LDA run on 2H-SnS2 (P-3m1), -2.4% biaxial strain in the (0001) plane, other dimensions held finished: calculated band gap = 0.98 eV [expt.: unstrained SnS2 (hexagonal, P-3m1): band gap 2.3 eV]
optB88-vdW run on Ge2ZrNbO6 (Pmm2) finished: cell volume per atom = 13.9 Å³/atom
PBEsol run on Cs2AgTaS4 (Fddd), +1.5% uniaxial deformation along [100] finished: cell parameter a = 5.966 angstrom, unit-cell edge length b = 13.99 angstrom, lattice parameter c = 24.37 angstrom, density = 4.460 g/cc, mean NN distance = 2.633 angstrom, shortest S nearest-neighbour distance = 2.288 angstrom [expt.: Cs2AgTaS4 (Fddd): a = 5.976, b = 14.098, c = 24.61 Å (diffraction, on the paper's own axes)]
PBE run on CoNi2Cu (P2/m), -2.4% uniaxial strain along [010] finished: magnetic moment = 0.68 μB per atom
PBEsol run on Mg2InGa3O8 (R-3m) finished: E_form = -2.16 eV atom⁻¹
MACE-MPA-0 (machine-learned potential) run on Ca2Bi2O5 (P2_1/c) finished: E_form = -2.12 eV atom⁻¹
PBEsol run on BaNi2PAs (I4mm), ε_biax = +0.5% in the (001) plane finished: cell parameter a = 3.981 angstrom, lattice parameter c = 11.81 angstrom, density = 6.400 g/cc, mean NN distance = 2.476 angstrom, shortest Ni nearest-neighbour distance = 2.227 angstrom, longest Ni–neighbour distance in the first coordination sphere = 2.335 angstrom
PBEsol run on Ba2GaTaO6 (Fm-3m) finished: calculated smallest valence-to-conduction band gap at the same k-point = 3.943 eV
PBE run on A7 antimony, ε_biax = +2% in the (0001) plane finished: E_strain = 7.058 meV/atom, mean in-plane stress σ∥ (positive = tensile) = 1.691 GPa
MACE-MPA-0 (machine-learned potential) run on Ba3ZrSn2O9 (P4/mmm) finished: Hill shear modulus = 82.36 GPa, polycrystalline Young's modulus (Hill) = 205.9 GPa, Hill-averaged Poisson ratio = 0.250, polycrystalline longitudinal sound velocity = 6.136 km s⁻¹, transverse acoustic velocity vT in polycrystalline form = 3.543 km s⁻¹, Debye temperature (elastic) = 475.6 K
r2SCAN+rVV10 run on lanthanum aluminum oxide (P3m1) finished: cell volume per atom = 13.2 Å³/atom [expt.: LaAlO3 (Pm-3m): volume 11.11 Å³/atom (diffraction)]
PBEsol run on TiTa (Cmmm), ε_biax = +2% in the (001) plane finished: lowest zone-center optical phonon frequency (negative if imaginary) = -68.55 cm^-1
PBE run on LaAgTi2O6 (P4/mmm), +3.6% (001) biaxial strain, out-of-plane dimension fixed (remark: doubtful) finished: conduction-band effective mass = 0.72 m0
PBE+D4 run on rocksalt lithium bromide (Fm-3m), at p = 1.5 GPa finished: calculated band gap = 5.26 eV [expt.: LiBr (NaCl structure, Fm-3m) at ambient pressure: band gap 7.6 eV]
PBEsol run on Bi2AuCuS4 (Pm), ε_biax = -1.5% in the (001) plane finished: cell parameter a = 6.289 angstrom, unit-cell edge length b = 3.941 angstrom, lattice parameter c = 7.107 angstrom, density = 7.604 g/cc, mean NN distance = 2.442 angstrom, shortest Bi nearest-neighbour distance = 2.729 angstrom
PBEsol run on Mn3PtCu2Sb3 (P3m1) finished: magnetic moment = 1.43 μB per atom
PBEsol run on InGaNSb (Pmc2_1), +2% [001] uniaxial strain, lateral dimensions fixed finished: electronic DOS in a window of about ±0.2 eV centered on the Fermi energy = 0.136 states/eV per atom, E_strain = 3.924 meV/atom, longitudinal stress in uniaxial tension (+) or compression (−) = 2.943 GPa
WC run on Cu2WS4, sheet, +2% biaxial strain in its plane finished: CBM depth below vacuum = 4.18 eV
PBE run on zinc(II) oxide finished: elastic stiffness c33 = 196.6 GPa, elastic stiffness c44 = 36.94 GPa, Hill-averaged Poisson ratio = 0.356, polycrystalline longitudinal sound velocity = 5.814 km s⁻¹, transverse acoustic velocity vT in polycrystalline form = 2.748 km s⁻¹, Debye temperature (elastic) = 397.6 K [expt.: C33 211 GPa, C44 42.47 GPa (hexagonal, single crystal, 298 K), Poisson's ratio 0.353 (wurtzite, single crystal, 298 K, Hill average from single-crystal constants, ultrasonic pulse), longitudinal speed of sound 5.96 km/s (Voigt-Reuss-Hill average of measured elastic constants), transverse speed of sound 3 km/s, Debye temperature 416 K (wurtzite, extrapolated to 0 K)]
PBEsol run on SnBi2Te4 (I-4m2) finished: E_form = -0.13 eV atom⁻¹ [expt.: SnBi2Te4 (R-3m): formation enthalpy -170.5 kJ/mol (298 K, EMF)]
PBE run on Ba2HfMnO6 (P4/mmm) (remark: not the ground state) finished: cell volume per atom = 13.7 Å³/atom
EAM (force field) run on hcp magnesium metal, +2.25% [11-20] uniaxial strain, lateral dimensions fixed finished: lowest zone-center optical phonon frequency (negative if imaginary) = 135.5 cm^-1
HSE06@PBE run on LiAuI4 (P2_1/c), ε_biax = +1.5% in the (001) plane finished: calculated band gap = 0.93 eV
PBE run on hexagonal delafossite ScCuO2, ε_biax = +0.8% in the (0001) plane finished: cell parameter a = 3.275 angstrom, lattice parameter c = 11.41 angstrom, density = 4.400 g/cc, mean NN distance = 1.918 angstrom, shortest Sc nearest-neighbour distance = 2.144 angstrom, longest Sc–neighbour distance in the first coordination sphere = 2.144 angstrom [expt.: unstrained ScCuO2 (P63/mmc): a = 3.219, c = 11.404 Å (300 K, diffraction)]